ZrGeO4 in I41/a by r²SCAN+rVV10 → isotropic modulus of rigidity 99.7 GPa, E (polycrystalline average) 262 GPa, polycrystalline Poisson's ratio ν 0.313, C11 427 GPa, C12 183 GPa, C13 144 GPa
pyrite-type ruthenium disulfide in Pa3̄ by rev-vdW-DF2 → formation energy from the elements -0.7 eV atom⁻¹; vs experimental value: formation enthalpy = -201 kJ/mol
CrOCl in Pmmn by r²SCAN+U+rVV10 → compression modulus 50 GPa; vs experimental value: bulk modulus = 29 GPa (orthorhombic FeOCl-type layered ambient phase, single crystal, single-crystal x-ray diffraction in diamond anvil cell)
Ta₄AlC₃ MAX phase by r²SCANh → isotropic modulus of rigidity 161 GPa, E (polycrystalline average) 401 GPa, polycrystalline Poisson's ratio ν 0.241, C11 501 GPa, C12 147 GPa, C13 142 GPa; vs experimental value: shear modulus = 132 GPa, Young's modulus = 324 GPa, Poisson's ratio = 0.23 (β)
MnP-type nickel monosilicide by r²SCANh → isotropic modulus of rigidity 98.2 GPa, E (polycrystalline average) 251 GPa, polycrystalline Poisson's ratio ν 0.278, C11 314 GPa, C12 180 GPa, C13 93.3 GPa; vs experimental value: NiSi (Pnma): Young's modulus = 132 GPa (average in polycrystalline thin film)
spinel zinc cobaltite by B3LYP → highest zone-centre mode frequency (LO/TO splitting included) 726 cm-1
orthorhombic cesium sulfate in Pnma by r²SCAN+D4 → lattice parameter a 8.228 Å, b-axis lattice constant 6.236 Å, cell length c 10.911 Å; vs experimental value: a = 8.239, b = 6.256, c = 10.937 Å (diffraction, on the paper's own axes)
tetragonal Ce₈Sb₂S₁₅ in I4₁cd by LDA → spin moment of cerium 0.87 μ_B
rutile tin dioxide by HSEsol → computed band gap 3.1 eV; vs experimental value: band gap = 3.5 eV (approximate)
trigonal Pd₂In₃ in P3̄m1 by r2SCAN → lattice parameter a 4.562 Å, cell length c 5.536 Å; vs experimental value: a = 4.52, c = 5.49 Å (D5_13)
Lu in P63/mmc by RPBE → compression modulus 43 GPa; vs experimental value: bulk modulus = 47.6 GPa (hcp, 300 K)
Ti₂AlC MAX phase in P6₃/mmc by vdW-DF3-opt2 → longitudinal sound velocity 8.56 km/s, shear wave velocity 5.36 km/s, characteristic Debye temperature Θ 733 K; vs experimental value: longitudinal speed of sound = 8.59 km/s (polycrystal, resonant ultrasound spectroscopy), transverse speed of sound = 5.3 km/s (by ultrasonic pulse echo, on a polycrystal), Debye temperature = 746 K (211 MAX phase, calorimetric)